Crystal  Space group  Functional  Mean atomic volume [Å^3/atom]  experiment
AgCu₂Se₄Ta  P4̄2m, no. 111  r2SCAN+rVV10  24  -
LiTiAu6  Fm-3m  r2SCAN  17  -
CuO₄TiZn  Imma, no. 74  r2SCAN  11  -
GaO₄V  Cc, no. 9  r2SCAN  16  -
HfNTa₂  Immm, no. 71  rev-vdW-DF2  15  -
Mn₃O₁₆Pb₉  P4̄n2, no. 118  r2SCAN+U  16  -
GeSiSn₂  I4̄2d, no. 122  r2SCAN  28  -
Ba₂MoO₅  P4mm, no. 99  r2SCAN  18  -
HgGe6SiSbAs  Imm2  r2SCAN  25  -
MgNi2O4  P4122  r2SCAN+U  10  -
AcTiO3  I4/mcm  r2SCAN  13  -
Ag₂AsO₁₀PTi₂  Pna2₁, no. 33  r2SCAN+rVV10  13  -
F₁₅Hf₃Nd  R3m, no. 160  r2SCAN  14  -
PbSr₂  C2/m, no. 12  r2SCAN  38  PbSr2 (Pnma): volume = 38.47 Å³/atom (diffraction)
Re₄Ta₅V  P4/mmm, no. 123  r2SCAN  16  -
AlBiTeZn  P3m1, no. 156  r2SCAN+rVV10  30  -